Simulation summary

Crystal  Space group  Case  Method  Remark  Result  measured
FeZrMgGe2  C2/m  -  DFT-HSE06  -  volume 16.5 Å3/atom  -
AuCoMn2Sb2  P-4m2  -  MACE-MPA-0 (machine-learned potential)  without LO-TO splitting  highest Γ-point phonon frequency 221 1/cm  -
Ga3Al5N8  C222  -  DFT-PBEsol  -  calculated band gap 2.24 eV  -
CdPb3SeTe3  Cm  +2% equibiaxial strain in (001)  DFT-r2SCAN  -  maximum distance from Cd to its first-shell neighbors 3.735 Å; strain perpendicular to the (001) plane -1.839 %  -
ZrS2  -  sheet  DFT-r2SCAN  -  average in-plane Young's modulus Y_2D 79.04 N/m  -
Sn5PbTe6  C2/m  -  r2SCANh  -  calculated E_g (direct) 0.592 eV  -
PtNiFe6N2  I4/mmm  -  DFT-PBEsol  -  DOS within ~0.4 eV of E_F 0.993 states/eV per atom; spin polarisation near the Fermi level -49.95 %; maximum local spin moment 2.387 μ_B  -
NiAs-type SnIr  P6_3/mmc  -0.75% equibiaxial strain in (11-20)  DFT-HSE06  -  volume 19.2 Å3/atom  unstrained SnIr (P63/mmc): volume = 19.05 Å³/atom (diffraction)
CrCa2O4  I4/mmm  +4.5% shear deformation between [110] and [001]  LAK  -  DOS within ~0.2 eV of E_F 0.350 states/eV per atom; spin polarisation near the Fermi level 100 %; maximum local spin moment 2.011 μ_B  -
TiRuNi3Al3  Amm2  -  PBEsol+SOC  -  DOS within ~0.2 eV of E_F 0.623 states/eV per atom  -
YLu2TaO7  Cmcm  +0.75% biaxial strain in the (001) plane  DFT-HSE06  -  maximum distance from Y to its first-shell neighbors 2.617 Å; strain perpendicular to the (001) plane -0.508 %  -
HfCa6S8  Fm-3m  under uniaxial strain of -1.5% in the [111] direction  DFT-PBEsol  -  volume 23.2 Å3/atom  -
Cu3CoTi4  I4mm  +1.6% equibiaxial strain in (001)  DFT-PBEsol  -  DOS within ~0.2 eV of E_F 0.913 states/eV per atom; strain-induced change in total energy 3.493 meV per atom; average in-plane stress (σ_xx + σ_yy)/2 (tensile > 0) 2.515 GPa  -
MgSc2Pb2  P4/mbm  -  SevenNet-l3i5 (machine-learned potential)  -  ΔH_f -0.32 eV per atom  -
SnCdCl6  R-3  -  DFT-PBEsol  -  isotropic shear modulus μ (Hill approximation) 14.51 GPa; Hill-averaged Young's modulus 36.62 GPa; C11 39.77 GPa; C12 11.78 GPa; C13 19.94 GPa  -
BiTiBaNaO6  F-43m  -  evGW0@r2SCAN  -  calculated E_g (direct) 2.814 eV  -